Simulation summary

Crystal	Space group	System	Method	Remark	Result	observed
trigonal Cd2SnO3	P-3m1	-	r2SCAN meta-GGA	-	mean atomic volume 14.2 Å3/atom	-
body-centered cubic elemental tantalum	-	+0.5% biaxial strain in the (111) plane	r2SCAN meta-GGA	-	unit cell dimension a 3.310 Å; mass per unit volume 16.58 g/cm^3; nearest-neighbor distance averaged over all atoms 2.846 Å; min. Ta–1NN distance 2.846 Å; maximum distance from Ta to its first-shell neighbors 2.873 Å; out-of-plane strain normal to (111) -0.540 %	unstrained Ta (Im-3m): density = 16.6 g/cm³ (bulk); unstrained Ta (bcc, Im-3m): a = 3.3 Å (bulk)
hexagonal V2MoS6	P-6m2	-	r2SCAN+rVV10	-	electronic density of states near the Fermi level (within about 0.2 eV) 0.145 states/eV per atom; spin polarisation in the vicinity of the Fermi level -74.56 %; max. atomic spin moment m_s 1.019 μB	-
tetragonal PbGeSi4N8	I-4	-	r2SCAN meta-GGA	-	electron band mass 0.43 m_0	-
rhombohedral vanadium(III) borate	R-3	-	DFT (PBEsol)	not the ground state	mean atomic volume 8.8 Å3/atom	VBO3 (R-3c): volume = 8.64 Å³/atom (diffraction)
tetragonal Ni8Mg	I4/mmm	-	HSE06 hybrid DFT	-	net magnetization 0.62 μB per atom	-
LaPtPO	P4/nmm	-	r2SCAN meta-GGA	-	mean atomic volume 18.1 Å3/atom	-
orthorhombic Ba3Mg6Pt3Ag2Au	Fmm2	+1.5% biaxial strain in the (010) plane	DFT (PBEsol)	-	strain-induced change in total energy 2.901 meV atom⁻¹; mean in-plane stress σ_∥ (positive = tensile) 1.268 GPa	-
rhombohedral CsNaHgBi	R3m	-	optB86b-vdW	-	electronic density of states near the Fermi level (within about 0.2 eV) 0.995 states/eV per atom; mean carrier speed at the Fermi energy 2.107 10⁵ m/s	-
rhombohedral Pb3Zn2Te5	R-3m	-	r2SCAN meta-GGA	-	electronic density of states near the Fermi level (within about 0.2 eV) 0.075 states/eV per atom	-
cubic strontium molybdenum trioxide	Pm-3m	-	HSE06 hybrid DFT	-	formation energy -2.35 eV/atom	formation enthalpy = -306 kcal/mol (298 K)
tetragonal YCuZnAl2	I4mm	-	DFT (PBEsol)	-	formation energy -0.45 eV/atom	-